DFT results

In the lab, unstrained TiN (Fm-3m) shows a shear modulus of 176.2 GPa and a Young's modulus of 350 GPa. In the lab, unstrained TiN (cubic, Fm-3m) shows a C11 of 631 GPa and a C12 of 165 GPa. At the DFT (LDA) level, TiN (Fm-3m) (on the lattice of HfN) shows a D(E) averaged from about 0.2 eV below to about 0.2 eV above E_F of 0.527 states/eV per atom, an average band velocity magnitude at E_F of 5.935 10⁵ m/s, a Voigt–Reuss–Hill shear modulus of 112.2 GPa, a Young's modulus (Voigt–Reuss–Hill average) of 255.6 GPa, an elastic stiffness coefficient c11 of 224.6 GPa and an elastic stiffness coefficient c12 of 64.79 GPa. According to DFT (r2SCAN), hexagonal close-packed Ag (+1% biaxial strain in the (0001) plane) has a bulk resistivity × MFP, basal plane of 8.404 10⁻¹⁶ Ω m², a ρλ along the c-axis of 8.763 10⁻¹⁶ Ω m² and an average in-plane normal stress (+ tensile, − compressive) of 1.651 GPa. In experiments on SiO2 (quartz, P3121), the band gap is 9.0 eV (approximate). According to PBE0@PBE, beta-cristobalite SiO2 (I-42d) has a calculated E_gap of 8.49 eV. At the GLLB-SC level, beta-CdH2O2 shows a calculated minimum direct band gap of 4.199 eV. Measurements on CdGa2S4 (I-4) at ambient pressure find a volume of 22.37 Å³/atom (diffraction). According to DFT-PBEsol, defect chalcopyrite CdGa2S4 (I-4) (at 1.5 GPa) has a V/N of 21.4 Å³/atom. Measurements on GaAs (sphalerite, F-43m) at ambient pressure find a band gap of 1.43 eV (at Γ). At the DFT (r2SCAN) level, zinc-blende GaAs (F-43m) (at 1.5 GPa) shows a calculated minimum direct band gap of 1.122 eV. At the HSE06@PBE level, NaLi2P (Fm-3m) shows a calculated minimum direct band gap of 3.265 eV. According to PBE+D3(BJ), ZnSiN2 (R3m) (+1.5% biaxial strain in the (0001) plane) has a V/N of 10.8 Å³/atom. According to B3PW91, GaBPSb (P3m1) (+3% biaxial strain in the (0001) plane) has a calculated E_gap of 1.52 eV. According to DFT (r2SCAN), BV2 (P-3m1) has a D(E) averaged from about 0.2 eV below to about 0.2 eV above E_F of 0.685 states/eV per atom, an average band velocity magnitude at E_F of 3.381 10⁵ m/s, a polarization-averaged intraband plasma energy of 4.481 eV, an in-plane Drude plasma frequency of 4.974 eV, a ħω_p,c of 3.281 eV and a ρ × λ (directional average) of 9.036 10⁻¹⁶ Ω m². In experiments on KI (Fm-3m), the highest zone-centre phonon is 101 cm⁻¹ (film, far-infrared transmission). At the r²SCAN+D3(BJ) level, NaCl-type KI (remark: without LO-TO splitting) shows an ω_max(Γ) of 109 1/cm. Experimentally, LaSb (Fm-3m) has a volume of 34.17 Å³/atom (diffraction). At the DFT-PBEsol level, B1 LaSb shows a V/N of 33.5 Å³/atom. Experimentally, unstrained GaN (hexagonal, P63mc) has a band gap of 3.4 eV. According to HSE06@PBE, wurtzite GaN (P6_3mc) (-0.75% biaxial strain in the (0001) plane) has a calculated minimum direct band gap of 3.260 eV. In experiments on CuAlTe2 (I-42d), the density is 5.5 g/cm³ (chalcopyrite) and a = 5.976, c = 11.8 Å (chalcopyrite, 298 K). According to DFT-PBEsol, chalcopyrite CuAlTe2 has a volumetric mass density of 5.334 g/cc, an average nearest-neighbor distance ⟨d_NN⟩ of 2.574 angstrom, an a-axis lattice constant of 6.001 angstrom, a unit-cell edge length c of 11.95 angstrom and a ⟨d⟩ from the Al site to its 4 NNs of 2.639 angstrom. Measurements on SrS (Fm-3m) find a band gap of 4.1 eV (298 K). According to HSE06@PBE, rocksalt SrS (Fm-3m) has a calculated E_gap of 3.46 eV. According to DFT-PBEsol, ordered Sc0.5Al0.5N (R3m) has a bulk elastic modulus of 166 GPa.